Calculations on CdHgS2 in Pmn21 with r2SCAN+D3(BJ) yield an atomic volume of 25.4 Å^3/atom.
Calculations on Ni2LuYSb2 in P-4m2 with SCAN+rVV10 yield a calculated bandgap of 0.34 eV.
With r2SCAN+rVV10, we obtain for TaAlPb2O6 in Fm-3m a formation energy per atom of -2.50 eV/atom.
With r²SCAN, we obtain for ZnCd2Se2Te in I-4m2 a directional harmonic mean hole mass ⟨1/m_h*⟩⁻¹ of 0.232 mₑ.
With AM05, we obtain for lanthanum indium oxide (LaInO3) in P6_3/mmc a calculated minimum vertical band gap of 2.504 eV.
Calculations on GaZnBa in Imm2 with GGA-PBEsol (remark: without LO-TO splitting) yield a highest phonon wavenumber at q = 0 (without LO–TO splitting) of 154 cm^-1.
With GGA-PBEsol, we obtain for ditantalum silicide (Ta2Si) in I4/mcm (+3% biaxial strain in the (001) plane, other dimensions held) a density of states within about 0.2 eV of the Fermi energy of 0.573 states/eV per atom, a strain-induced change in total energy of 43.99 meV/atom and an average in-plane normal stress (+ tensile, − compressive) of 13.98 GPa.
Calculations on AlZn2SrGe in I4mm with HISS yield a calculated bandgap of 0.00 eV.
As measured, ZrOS (P213) has a volume of 15.40 Å³/atom (diffraction). Calculations on tetragonal zirconium oxide sulfide with r²SCAN yield an atomic volume of 13.8 Å^3/atom.
With r²SCAN, we obtain for ZnIn2SnN4 in I-4 a frequency of the lowest Γ-point optical mode (negative values denote imaginary frequencies) of 128.3 cm^-1.
With GGA-PBEsol, we obtain for Al8YSr3 in P3m1 an atomic volume of 22.1 Å^3/atom.
Calculations on Zn2Ca3Sr in P4mm with OFR2 yield an atomic volume of 30.8 Å^3/atom.
With GW (G0W0 from r2SCAN), we obtain for Al5ScN6 in P-4m2 (-1.6% biaxial strain in the (110) plane) (remark: doubtful: the step to a band edge, which was taken from another method's bands, may not hold here) a calculated bandgap of 4.08 eV.
With HSE, we obtain for PtHfGe in Pnma (remark: doubtful: it includes the strain energy of another functional's geometry) a formation energy per atom of -1.07 eV/atom.
With SOGGA, we obtain for NiPt2W in Pmmm (remark: without LO-TO splitting) a highest phonon wavenumber at q = 0 (without LO–TO splitting) of 224 cm^-1.
Calculations on AlB2-type hafnium diboride in P6/mmm (+3% uniaxial strain along [11-20]) with HSE yield a frequency of the lowest Γ-point optical mode (negative values denote imaginary frequencies) of 433.4 cm^-1.